DFT results

Crystal  Symmetry  Case  experiment  Theory  Remark  Result
AuCu2In  P-3m1, #164  -  -  PET-OMAD-S (machine-learned potential)  -  volume 15.7 Å³/atom
L12 PtCu3  -  -  -  DFT (PBE)  without LO-TO splitting  highest zone-center phonon 222 cm-1
loellingite iron diarsenide  -  under an applied pressure of 20 GPa  FeAs2 (Pnnm) at ambient pressure: volume 15.19 Å³/atom (diffraction)  DFT (PBEsol)  -  volume 13.3 Å³/atom
Zr2P2S  P-3m1, #164  -  -  DFT (PBEsol)  doubtful: it relaxed to a cell whose proportions differ from the given one's by over 8%  volume 17.6 Å³/atom